According to DFT (PBEsol), Rb2UO4 in I4/mmm has a V/N of 18.6 Å^3/atom.
According to N12, ordered In0.25Ga0.75As0.5Sb0.5 in No. 25 has a V/N of 26.9 Å^3/atom.
According to OFR2, Sc2AuIn3 in No. 156 has a V/N of 21.9 Å^3/atom.
Experimentally, CdGeO3 (C2/c) at ambient pressure has a volume of 12.98 Å³/atom (diffraction). According to DFT-LDA, CdGeO3 (cadmium metagermanate) in No. 167 (under 10 GPa pressure) has a V/N of 9.8 Å^3/atom.
At the AM05 level, SrAg4 in No. 139 shows a V/N of 22.7 Å^3/atom.
According to PET-OMat-S (machine-learned potential), Fe2Ru9Cu in No. 123 has a V/N of 13.2 Å^3/atom.
When VO2 (P42/mnm) is measured, the volume is 9.77 Å³/atom (diffraction). At the MACE-MPA-0 (machine-learned potential) level, tetragonal rutile vanadium(IV) oxide shows a V/N of 10.3 Å^3/atom.
At the HSE06 hybrid DFT level, ordered In0.6Ga0.4P0.4As0.6 in No. 44 ((010)-plane biaxial strain: -1.2%) shows a V/N of 24.7 Å^3/atom.
According to LDA+U, Cs5CoSeO2 in No. 123 has a V/N of 32.8 Å^3/atom.
According to PET-OMat-S (machine-learned potential), ordered Ga0.5Al0.5Bi in No. 25 ((001)-plane biaxial strain: +3%) has a V/N of 34.8 Å^3/atom.
According to DFT (PBEsol), ordered Cd0.125Zn0.875O in No. 156 ((11-20)-plane biaxial strain: +2%) has a V/N of 12.5 Å^3/atom.
When unstrained Te (P3221) is measured, the volume is 33.77 Å³/atom (diffraction). According to BLYP, Te (tellurium) in No. 152 ([0001] axis strained uniaxially by -1.2%) has a V/N of 41.7 Å^3/atom.
At the rev-vdW-DF2 level, Ge7Si in P-4m2 (+2% uniaxial strain along [100]) shows a V/N of 23.9 Å^3/atom.
According to SOGGA, PtCo5Al6 in No. 65 has a V/N of 11.7 Å^3/atom.
According to DFT (PBEsol), Ta2Nb2SiC2 in No. 160 has a V/N of 13.8 Å^3/atom.
According to PET-MAD-S 1.6 (machine-learned potential), Cs2TaOBr5 in I4mm (at 6 GPa) has a V/N of 26.9 Å^3/atom.
According to DFT (PBEsol), ThSnSe3 in No. 11 has a V/N of 27.2 Å^3/atom.
According to MS1, CrRu6Sn in No. 123 has a V/N of 14.0 Å^3/atom.
According to PET-MAD-S 1.6+D3(BJ) (machine-learned potential), ordered SnS1.5Se0.5 in No. 2 ((001)-plane biaxial strain: -2.4%) has a V/N of 23.1 Å^3/atom.
At the r2SCAN meta-GGA level, TiWRu3Co3 in No. 115 shows a V/N of 12.7 Å^3/atom.
At the PET-OMat-S (machine-learned potential) level, CoAg2Cu3Sn6 in No. 156 shows a V/N of 20.4 Å^3/atom.
According to DFT (PBEsol), Sr2Bi2S7 in No. 74 (under 8 GPa pressure) has a V/N of 22.8 Å^3/atom.
At the DFT (PBEsol) level, Mn3Al2B2 in No. 65 (ferromagnetic (100) planes stacked antiferromagnetically) shows a V/N of 9.8 Å^3/atom.
At the DFT (PBEsol) level, TaCoIr in Pmma shows a V/N of 13.8 Å^3/atom.